When ordered Ta₀.₅Nb₀.₅N (space group #25) ((010)-plane biaxial strain: +1%) is calculated with PBE, the calculated Eg is 0.00 eV.
When TiNbCo6 (space group P4/mmm) is calculated with PBEsol, the mean density of states in a window of roughly ±0.2 eV centred on EF is 1.037 states/eV per atom.
We ran SevenNet-l3i5 (machine-learned potential) on Al1 Au1 O12 Sb4 (space group #10) and found that its atomic volume is 12.5 Å³/atom.
When ordered Cd₀.₅Zn₀.₅Se (space group #156) is calculated with MACE-MPA-0 (machine-learned potential), the atomic volume is 26.9 Å³/atom.
We ran PBEsol on Nb1 Se5 Ta1 (space group #38) (at p = 1 GPa) and found that its atomic volume is 27.1 Å³/atom.
We ran r2SCAN on CsCl-type ScPd and found that its mean density of states in a window of roughly ±0.2 eV centred on EF is 0.598 states/eV per atom and its mean Fermi velocity ⟨vF⟩ is 6.948 10⁵ m/s.
When Al1 B2 P2 Sb1 (space group #156) (cell parameters taken from AlB₂P₂As) is calculated with MACE-MPA-0 (machine-learned potential), the K0 is 175 GPa.
When Gd1 Na1 O6 Ti2 (space group #121) is calculated with PBEsol, the magnetic moment per atom is 0.70 μB per atom.
When C3 Ta2 Zr1 (space group #11) (-0.5% strain applied along the [001] axis) is calculated with r2SCAN, the atomic volume is 11.6 Å³/atom.
When Cd5S3Se2 (space group R3m) (-0.75% uniaxial strain along [0001]) is calculated with PET-MAD-S 1.6 (machine-learned potential), the atomic volume is 26.6 Å³/atom.
We ran HSE06@PBE on CsKH6SnO6 (space group R3) (+3% biaxial strain in the (0001) plane) and found that its calculated Eg is 5.40 eV.
We ran PBE on marcasite iron ditelluride and found that its maximum distance from Te to its first-shell neighbors is 2.569 angstrom.
We ran r2SCAN on As1 In3 N1 P1 (space group #156) and found that its atomic volume is 23.0 Å³/atom.
We ran HSE06@PBE on Ga2 In1 N3 (space group #156) and found that its calculated Eg is 1.55 eV.
We ran PET-MAD-S 1.6 (machine-learned potential) on ordered PbTe₀.₂₅Se₀.₇₅ (space group #221) and found that its lowest zone-centre optic mode frequency (negative when imaginary) is -35.07 cm⁻¹.
We ran PBE on Co7 Mn1 (space group #123) ((001)-plane biaxial strain: +1.2%) and found that its mean density of states in a window of roughly ±0.2 eV centred on EF is 1.440 states/eV per atom, its near-EF spin polarization is -24.72 % and its maximum local spin moment is 1.743 Bohr magnetons.
When Al1 B1 N1 P1 (space group #187) is calculated with PET-MAD-S 1.6+D3(BJ) (machine-learned potential) (remark: without LO-TO splitting), the maximum zone-center phonon frequency (no LO-TO splitting) is 1052 cm⁻¹.
When Cu1 Na1 Te1 (space group #129) is calculated with LDA, the E_f is -0.43 eV per atom.
We ran PBEsol on BaK2S2 (space group P-3m1) (+0.5% uniaxial strain along [11-20]) (remark: doubtful) and found that its directionally averaged hole effective mass (harmonic mean) is 2.461 m0.
When ordered Ga₀.₅Al₀.₅Sb (space group #160) is calculated with LDA, the atomic volume is 28.1 Å³/atom.
We ran PBEsol on magnesite (MgCO3) (space group R-3c) and found that its atomic volume is 9.3 Å³/atom. In the lab, it shows a volume of 9.29 Å³/atom (diffraction).
When Na₂O (sodium monoxide) (space group #224) (cell parameters taken from Ag₂O) is calculated with r2SCAN, the calculated Eg is 1.21 eV.
We ran r2SCAN+rVV10 on Mo1 Nb2 S8 W1 (space group #25) and found that its maximum distance from Mo to its first-shell neighbors is 2.434 angstrom.
We ran r2SCAN on ZrN (zirconium(III) nitride) (space group #194) ((0001)-plane biaxial strain: +1.5%) (remark: doubtful) and found that its mean Fermi velocity ⟨vF⟩ is 4.679 10⁵ m/s.